First-principles data

With MACE-MPA-0+D3(BJ) (machine-learned potential), we obtain for R-Nb2O5 [C2/m] (+1% biaxial strain in the (010) plane) a volume per atom of 14.7 Å³ per atom. In the lab, unstrained Nb2O5 (C2/m) shows a volume of 14.64 Å³/atom (diffraction). With HSE06, we obtain for MoV2N [P4/nmm] a bulk modulus B of 284 GPa. Calculations on orthorhombic As5Ga3Sb2 [Imm2, no. 44] with revTPSS (remark: doubtful: it includes the strain energy of another functional's geometry) yield an E_f of -0.10 eV per atom. With HSE06, we obtain for WTa2Al8 [C2/m] a mean density of states in a window of roughly ±0.4 eV centred on EF of 0.276 states/eV per atom.